Simulation summary

Experiment gives PtSe2 (P-3m1) a volume of 20.18 Å³/atom (diffraction). LDA predicts that sudovikovite (PtSe2) has a volume of 19.2 A^3/atom. optB88-vdW gives GeSc2Se2Te2 in Imm2 a volume of 27.1 A^3/atom. PET-OMat-S (machine-learned potential) predicts that Al2MnNi in P4/mmm has a volume of 12.6 A^3/atom. Experimentally, O3PbS (P21/m) has a volume of 14.77 Å³/atom (diffraction). r2SCAN gives scotlandite (O3PbS) a volume of 14.7 A^3/atom.